Calculated properties

When alpha-stannous selenide (Pnma) is calculated with rev-vdW-DF2, the a-axis lattice constant is 11.69 Å, the unit cell dimension b is 4.198 Å, the c-axis lattice parameter is 4.463 Å, the crystallographic density D_x is 5.996 g/cm^3, the average nearest-neighbor distance ⟨d_NN⟩ is 2.780 Å and the mean interlayer d-spacing is 5.845 Å. In experiments on SnSe (Pnma), a = 11.5, b = 4.15, c = 4.44 Å (orthorhombic GeS-type layered (gamma phase), ceramic, 300 K, Pnma setting, powder XRD, on the paper's own axes) and the density is 6.179 g/cm³.
When Si5C3Ge2 (Cm) is calculated with DFT-r2SCAN, the a-axis lattice constant is 5.788 Å, the unit cell dimension b is 3.342 Å and the c-axis lattice parameter is 14.53 Å.
When an As substitutional on Se (As_{Se}) (site 3 of 7) in Mo4SSe7 (P3m1) (1 out of 21) is calculated with PBE+D3(BJ), the a-axis lattice constant is 3.265 Å, the c-axis lattice parameter is 25.01 Å, the ⟨d_NN⟩ (dopant site, 3-fold coordination) is 2.532 Å and the relative change in mean atomic volume is -0.846 %.
We ran PBE+D3(BJ) on titanium disulphide (P-3m1) and found that its a-axis lattice constant is 3.360 Å, its c-axis lattice parameter is 5.498 Å, its crystallographic density D_x is 3.459 g/cm^3, its average nearest-neighbor distance ⟨d_NN⟩ is 2.410 Å and its mean interlayer d-spacing is 5.498 Å. Measurements on it find a = 3.41, c = 5.702 Å (298 K, powder X-ray diffraction) and a density of 3.21 g/cm³ (polycrystal).
When Ga5P3As2 (I-4m2) is calculated with DFT-PBE, the a-axis lattice constant is 3.961 Å, the c-axis lattice parameter is 27.96 Å, the crystallographic density D_x is 4.477 g/cm^3, the average nearest-neighbor distance ⟨d_NN⟩ is 2.412 Å and the minimum interatomic distance is 2.399 Å.
When a Cd substitutional on Li (Cd_{Li}) in LiAg3O2 (Ibam) (1 out of 4) is calculated with DFT-PBEsol, the a-axis lattice constant is 5.989 Å, the unit cell dimension b is 10.01 Å, the c-axis lattice parameter is 5.735 Å, the ⟨d_NN⟩ (dopant site, 4-fold coordination) is 2.252 Å and the relative change in mean atomic volume is 5.032 %.
We ran DFT-PBE on VCrPt4 (C2/m) (remark: not the ground state) and found that its a-axis lattice constant is 9.213 Å, its unit cell dimension b is 2.747 Å, its c-axis lattice parameter is 7.607 Å, its crystallographic density D_x is 16.73 g/cm^3, its average nearest-neighbor distance ⟨d_NN⟩ is 2.694 Å and its lattice angle β of the conventional cell is 114.4 °.
When VPtSe2Te2 (Pm) is calculated with PBE+D3(BJ), the a-axis lattice constant is 5.789 Å, the unit cell dimension b is 3.736 Å and the c-axis lattice parameter is 6.090 Å.
When an As substitutional on P (As_{P}) (next to 3 Ru and 6 Zr) in hexagonal zirconium ruthenium phosphide (16.7% As doping) is calculated with DFT-r2SCAN, the a-axis lattice constant is 6.489 Å, the c-axis lattice parameter is 3.806 Å, the ⟨d_NN⟩ (dopant site, 9-fold coordination) is 2.694 Å and the relative change in mean atomic volume is 1.269 %.
We ran DFT-PBEsol on NbCoSn (I-4m2) (-1.5% biaxial strain in the (001) plane) and found that its a-axis lattice constant is 4.103 Å and its c-axis lattice parameter is 5.951 Å.
We ran DFT-PBE on NaBiH6 (R-3) (-1.5% biaxial strain in the (0001) plane) and found that its a-axis lattice constant is 5.008 Å and its c-axis lattice parameter is 14.85 Å.
When a Si substitutional on As (Si_{As}) in lautite (CuAsS) (Pnma) (1 out of 8) is calculated with DFT-r2SCAN, the a-axis lattice constant is 11.30 Å, the unit cell dimension b is 3.759 Å, the c-axis lattice parameter is 5.389 Å, the ⟨d_NN⟩ (dopant site, 4-fold coordination) is 2.332 Å and the relative change in mean atomic volume is -1.009 %.
When an O substitutional on N (O_{N}) (5-fold site) in Ca3BN3 (P4/mmm) (1 out of 12) is calculated with DFT-PBE, the a-axis lattice constant is 3.590 Å, the c-axis lattice parameter is 8.164 Å, the average nearest-neighbor distance at the doped site is 1.334 Å and the relative change in mean atomic volume is 0.996 %.
When MnGa4 (Im-3m) is calculated with DFT-PBEsol, the a-axis lattice constant is 5.536 Å. In experiments on it, a = 5.596 Å (cubic PtHg4 type, 300 K, powder X-ray diffraction).
When an O substitutional on N (O_{N}) in delta-titanium(III) nitride (1 out of 16) is calculated with DFT-PBEsol, the a-axis lattice constant is 4.209 Å, the ⟨d_NN⟩ (dopant site, 6-fold coordination) is 2.196 Å and the relative change in mean atomic volume is 0.312 %.
When a Pd substitutional on Ni (Pd_{Ni}) (site 2 of 3) in Co3Pt2Ni3 (Pmmm) (8.33% Pd doping) is calculated with DFT-PBEsol, the a-axis lattice constant is 3.587 Å, the unit cell dimension b is 3.659 Å, the c-axis lattice parameter is 7.233 Å, the ⟨d_NN⟩ (dopant site, 12-fold coordination) is 2.614 Å and the relative change in mean atomic volume is 1.229 %.
We ran DFT-PBEsol on an As substitutional on N (As_{N}) in ScIn3N4 (P-43m) (1 out of 16) and found that its a-axis lattice constant is 5.012 Å, its ⟨d_NN⟩ (dopant site, 4-fold coordination) is 2.518 Å and its relative change in mean atomic volume is 3.749 %.
We ran PBE+D3(BJ) on dibismuth tritelluride (R-3m) and found that its a-axis lattice constant is 4.383 Å, its c-axis lattice parameter is 30.14 Å, its crystallographic density D_x is 7.955 g/cm^3, its average nearest-neighbor distance ⟨d_NN⟩ is 3.103 Å and its mean interlayer d-spacing is 10.05 Å. In the lab, Bi2Te3 (R-3m) shows a = 4.35, c = 30.3 Å (Sb2Te3 type) and a density of 7.7 g/cm³ (300 K).
When Cd substituting for Al (next to 4 Sb) in In2Al2PSb3 (P3m1) (25% Cd) is calculated with DFT-PBEsol, the a-axis lattice constant is 4.342 Å, the c-axis lattice parameter is 14.63 Å, the ⟨d_NN⟩ (dopant site, 4-fold coordination) is 2.778 Å and the relative change in mean atomic volume is 1.216 %.
We ran DFT-PBEsol on InBi (P4/nmm) and found that its a-axis lattice constant is 4.873 Å, its c-axis lattice parameter is 4.910 Å, its crystallographic density D_x is 9.224 g/cm^3, its average nearest-neighbor distance ⟨d_NN⟩ is 3.103 Å and its minimum interatomic distance is 3.103 Å. Measurements on InBi (P4/nmm) find a = 5 Å (tetragonal PbO (B10) type, X-ray diffraction).
When TiIrSi2 (Pmc21) is calculated with DFT-PBE, the a-axis lattice constant is 3.861 Å, the unit cell dimension b is 4.671 Å, the c-axis lattice parameter is 6.364 Å, the crystallographic density D_x is 8.573 g/cm^3, the average nearest-neighbor distance ⟨d_NN⟩ is 2.408 Å and the minimum interatomic distance is 2.403 Å.
When TiHfNbC3 (P3m1) is calculated with DFT-PBE, the a-axis lattice constant is 3.180 Å and the c-axis lattice parameter is 7.764 Å.
When As substituting for Se (next to 3 W) in TaWSe4 (P-6m2) (1 in 16) is calculated with PBE+D3(BJ), the a-axis lattice constant is 3.358 Å, the c-axis lattice parameter is 12.56 Å, the ⟨d_NN⟩ (dopant site, 3-fold coordination) is 2.550 Å and the relative change in mean atomic volume is -0.759 %.
When Mg substituting for Sc in Sc2Ge2Te5 (P-3m1) (1 in 8) is calculated with rev-vdW-DF2, the a-axis lattice constant is 4.167 Å, the c-axis lattice parameter is 17.07 Å, the ⟨d_NN⟩ (dopant site, 6-fold coordination) is 3.028 Å and the relative change in mean atomic volume is -0.108 %.
When Si2CGe (Pmn21) is calculated with DFT-PBE, the a-axis lattice constant is 3.442 Å, the unit cell dimension b is 7.190 Å, the c-axis lattice parameter is 4.916 Å, the crystallographic density D_x is 3.844 g/cm^3, the average nearest-neighbor distance ⟨d_NN⟩ is 2.031 Å and the minimum interatomic distance is 1.923 Å.
We ran DFT-PBE on antifluorite dipotassium selenide (Fm-3m) and found that its a-axis lattice constant is 7.724 Å, its crystallographic density D_x is 2.265 g/cm^3, its average nearest-neighbor distance ⟨d_NN⟩ is 3.345 Å and its average distance between K and its 4 nearest neighbours is 3.345 Å. Measurements on it find a = 7.68 Å (fluorite, X-ray diffraction) and a density of 2.29 g/cm³.
When Ge2Y2Te5 (P-3m1) is calculated with rev-vdW-DF2, the a-axis lattice constant is 4.297 Å and the c-axis lattice parameter is 17.39 Å.
We ran DFT-PBE on CoNiSi2 (P21) and found that its a-axis lattice constant is 4.459 Å, its unit cell dimension b is 4.466 Å, its c-axis lattice parameter is 4.468 Å, its crystallographic density D_x is 6.487 g/cm^3, its average nearest-neighbor distance ⟨d_NN⟩ is 2.338 Å and its lattice angle β of the conventional cell is 90.29 °.
When In2Ga2SSe3 (P3m1) is calculated with PBE+D3(BJ), the a-axis lattice constant is 3.852 Å and the c-axis lattice parameter is 16.36 Å.
We ran PBE+D3(BJ) on beryllium dichloride (P-3m1) and found that its a-axis lattice constant is 3.231 Å, its crystallographic density D_x is 2.556 g/cm^3 and its average nearest-neighbor distance ⟨d_NN⟩ is 2.248 Å. In the lab, BeCl2 (α' (metastable, orthorhombic body-centred, SiS2 type), Ibam) shows a density of 1.89 g/cm³ (X-ray).
When O substituting for N (next to 1 Al, 2 Ga and 1 Sc) in ScGaAl2N4 (Pm) (under +1.6% of biaxial strain in the (001) plane ({10-10} on the underlying hexagonal axes), 6.25% O) is calculated with DFT-PBE, the a-axis lattice constant is 5.283 Å, the unit cell dimension b is 3.296 Å, the c-axis lattice parameter is 5.573 Å, the ⟨d_NN⟩ (dopant site, 4-fold coordination) is 2.050 Å and the relative change in mean atomic volume is 0.149 %.
We ran DFT-r2SCAN on a Zn substitutional on Ag (Zn_{Ag}) in chalcopyrite silver gallium ditelluride (1 out of 8) and found that its a-axis lattice constant is 6.350 Å, its c-axis lattice parameter is 12.20 Å, its ⟨d_NN⟩ (dopant site, 4-fold coordination) is 2.683 Å and its relative change in mean atomic volume is 0.297 %.